[PBEsol] ordered Ge₀.₅Si₁.₅C₃ (Cm), at 10 GPa: volume = 9.3 Å³ per atom
[HSE06] Ca₄GeS₅ (I4) (remark: doubtful): electron effective mass = 0.43 electron masses
[PBEsol] rhombohedral Al₄C₃ (R3̄m), -1.2% uniaxial strain along [11-20] (remark: without LO-TO splitting): highest zone-center phonon = 856 cm⁻¹; vs measured: Al4C3 (R-3m): highest zone-centre phonon = 864 cm⁻¹ (the highest of six Raman-active modes, at room temperature, by Raman spectroscopy, on a powder)
[r2SCAN+rVV10] Sr3Sc2O6 (I4/mmm): electron effective mass = 1.31 electron masses